- cubic TlI: B3LYP theoretical band gap E_g 3.14 eV; vs expt.: TlI (Cmcm): band gap = 2.8 eV
- Rb3Ti3O(PO4)3(P2O7) (space group Pca21): PBEsol theoretical band gap E_g 2.75 eV; vs expt.: band gap = 3.54 eV (orthorhombic, UV-Vis diffuse reflectance)